DFT results

Compound & Space group & System & Theory & Remark & Result & measured \\
\hline
Mn₄FeAl₅ & P4/mmm & neutral Al vacancy (V_Al) (site 1 of 3), simulation box of 40 atoms & r2SCAN & - & density of states within about 0.4 eV of the Fermi level 0.619 states/eV per atom; spin polarisation near the Fermi level -47.19 %; largest spin moment on one atom 2.911 μB & - \\
CoNi3Al2 & P4mm & Ga substituting for Al (next to 4 Co and 4 Ni), 1 in 8 & PBEsol & doubtful & net spin moment of the cell 2.791 μB & - \\
Li3PSe4 & I-42m & - & r2SCAN & - & energy of formation -0.91 eV per atom & - \\
K₅LiSb₂ & R-3m & substitutional Cd on the Li site (Cd_Li), substituted fraction x = 1/4 & HSE06 & doubtful & net spin moment of the cell 1 μB & - \\
La₂SnI₂ & R-3m & substitutional Y on the La site (Y_La), substituted fraction x = 1/14 & PET-OMat-S+D3(BJ) (machine-learned potential) & - & substitution energy 0.15 eV & - \\
SrBi2ZrO6 & R3 & - & r2SCAN & doubtful: the cell is unstable against strain in DFT & elastic constant C11 118.6 GPa; elastic constant C12 110.4 GPa; elastic constant C13 39.54 GPa; elastic constant C33 85.96 GPa; elastic constant C44 23.55 GPa & - \\
Cs₂LiMnH₆ & P-3m1 & substitutional O on the H site (O_H), dopant: O, 5.56% & HSE06 & doubtful & theoretical widest gap near the Fermi level 2.060 eV & - \\
BaMg₂Ag₄ & I4/mmm & neutral H at an interstitial site (Hᵢ), 28-atom supercell, elemental reference states & PBEsol & - & defect formation energy 0.08 eV & - \\
γ′-TiNi₃ & - & - & PBEsol & - & volume 11.2 Å³ per atom & TiNi3 (P63/mmc): volume 11.67 Å³/atom (diffraction) \\
Nb2V3Al & P63/mmc & (10-10) surface, 8.4 Å film & HSE06 & doubtful: it includes the strain energy of another functional's geometry & surface energy 2.55 J/m² & - \\
Pb₄CdSTe₄ & R-3m & (11-20) facet, 8.8-Å-thick slab & PBEsol & - & electron affinity 3.87 eV & - \\
HfZr₄Zn₅ & P4/mmm & - & r2SCAN & - & lattice constant a 3.312 Å; lattice constant c 16.59 Å; density 7.941 g/cm³; mean distance to the nearest neighbour 2.863 Å; shortest distance between two atoms 2.836 Å & - \\
La₂Ta₂O₅Se₂ & I4/mmm & - & PBEsol & - & bulk modulus 125 GPa & - \\
Hf2TaS4Se2 & P-3m1 & Te substituting for S (site 1 of 2), 6.25% Te & r2SCAN+D3(BJ) & - & lattice constant a 3.594 Å; lattice constant c 18.30 Å; mean distance from the doped site to its 3 nearest neighbours 2.850 Å; change in volume per atom 2.267 % & - \\
HfZr₅Au₂N₂ & I4/mmm & - & r2SCAN & - & volume 17.5 Å³ per atom & - \\
In2Ga5P3Sb4 & Cm & Te substituting for P (next to 4 In), 1 in 9 & OFR2 & - & theoretical gap between filled and empty levels 0.000 eV & - \\
ScNb₂B₆ & P6/mmm & (10-10) facet, 9.3-Å-thick slab & r2SCAN & - & density of states within about 0.2 eV of the Fermi level 0.311 states/eV per atom & - \\
Y₂Ag₂Ga₃ & C2/m & - & r2SCAN & - & elastic Debye temperature 305.9 K & - \\
LiCdHgGaTe₄ & I-4 & - & PBEsol+D3(BJ) & - & volume 30.9 Å³ per atom & - \\
HfZrAsP & P-3m1 & (11-20) facet, 3.7-Å-thick slab & HSE06 & doubtful: it includes the strain energy of another functional's geometry & surface energy 1.33 J/m² & - \\
In₅P₄As & I-4 & (100) facet, 18.7-Å-thick slab & PET-OMat-S (machine-learned potential) & - & surface energy 0.73 J/m² & - \\
HfZrO₄ & Pc & (010) facet, 10.1-Å-thick slab & PBEsol & - & surface energy 1.88 J/m² & - \\
CuBC4N4 & P-43m & As substituting for N, 1 in 16 & r2SCAN & - & theoretical widest gap near the Fermi level 2.750 eV; theoretical gap between filled and empty levels 2.750 eV & - \\
Ga₇AlN₆P₂ & P3m1 & - & HSE06 & - & density of states within about 0.4 eV of the Fermi level 0.031 states/eV per atom & - \\